Computed values

K3Au3Sb2 (space group R-3m)
functional: HSE06 hybrid DFT
theoretical least direct gap: 1.42 eV
theoretical band gap with spin-orbit coupling: 1.10 eV

ordered CuGa0.5Al0.5Te2 (space group I-4)
functional: HSE06 hybrid DFT
theoretical least direct gap: 1.68 eV
density: 5.51 g/cm³
energy above competing phases: 0 meV/atom
experimental value: CuGa0.5Al0.5Te2 (alloy, I-42d): band gap = 1.65 eV (film, optical absorption)

ErInTe2 (space group R-3m)
functional: HSE06 hybrid DFT
remark: 4f levels left out
theoretical least direct gap: 1.38 eV

Tl5Nb2S4Cl9 (space group Immm)
functional: r²SCAN+rVV10
theoretical least direct gap: 1.66 eV

NaGaGeS4 (space group I-4)
functional: HSE06 hybrid DFT
theoretical least direct gap: 3.94 eV
theoretical band gap with spin-orbit coupling: 3.93 eV

Ba2Sc2O5 (space group Ima2)
functional: HSE06 hybrid DFT
theoretical least direct gap: 4.31 eV
density: 5.05 g/cm³
energy above competing phases: 23 meV/atom

Er2MoO6 (space group C2/c)
functional: HSE06 hybrid DFT
remark: 4f levels left out
theoretical least direct gap: 3.54 eV

Ca3Al2TiSi3O13F2 (space group P-1)
functional: HSE06 hybrid DFT
theoretical least direct gap: 4.91 eV

SrPtTeO6 (space group P312)
functional: r²SCANh
theoretical least direct gap: 3.82 eV
theoretical band gap with spin-orbit coupling: 3.62 eV
density: 6.62 g/cm³
energy above competing phases: -58 meV/atom

CuGeAsTe (space group Pca21)
functional: HSE06 hybrid DFT
theoretical least direct gap: 0.32 eV

huntite-type yttrium gallium borate (space group R32)
functional: HSE06 hybrid DFT
theoretical least direct gap: 7.05 eV

LiZnN (space group F-43m)
functional: HSE06 hybrid DFT
theoretical least direct gap: 1.95 eV
experimental value: band gap = 1.91 eV (at an unstated temperature)

alpha-germanium telluride
functional: HSE06 hybrid DFT
theoretical least direct gap: 0.96 eV

wurtz-kesterite Li2ZnSnS4
functional: r2SCAN meta-GGA
theoretical least direct gap: 2.73 eV
experimental value: band gap = 2.87 eV (powder, diffuse reflectance)

Ba3Ir(CN)3 (space group P63/m)
functional: HSE06 hybrid DFT
theoretical least direct gap: 1.72 eV

scandium carbodiimide (Sc2(CN2)3) (space group R-3c)
functional: HSE06 hybrid DFT
theoretical least direct gap: 4.69 eV

ordered Mg0.2Hg0.8Te (space group I-4)
functional: HSE06 hybrid DFT
theoretical least direct gap: 0.57 eV

CBTSe (BaCu2SnSe4) (space group Ama2)
functional: HSE06 hybrid DFT
theoretical least direct gap: 1.54 eV
theoretical band gap with spin-orbit coupling: 1.47 eV
experimental value: band gap = 1.8 eV, band gap = 1.72 eV (orthorhombic)

Mg4TiN4 (space group Cmcm)
functional: r²SCAN+rVV10
theoretical least direct gap: 2.53 eV

Cd5Ga2Se8 (space group I-4m2)
functional: HSE06 hybrid DFT
theoretical least direct gap: 1.78 eV

Cr2GeO5 (space group Cmcm)
functional: HSE06 hybrid DFT
theoretical least direct gap: 3.62 eV
density: 5.00 g/cm³
energy above competing phases: 76 meV/atom

CdSiAsP (space group Cc)
functional: HSE06 hybrid DFT
theoretical least direct gap: 1.79 eV
theoretical band gap with spin-orbit coupling: 1.77 eV

Cu4ZrS4 (space group I-42m)
functional: HSE06 hybrid DFT
theoretical least direct gap: 2.92 eV
theoretical band gap with spin-orbit coupling: 2.77 eV

Mg2GeO4 (space group Pnma)
functional: HSE06 hybrid DFT
theoretical least direct gap: 5.45 eV
theoretical band gap with spin-orbit coupling: 5.45 eV
experimental value: Mg2GeO4 (spinel, Fd-3m): optical gap = 5.1 eV (film, spectroscopic ellipsometry)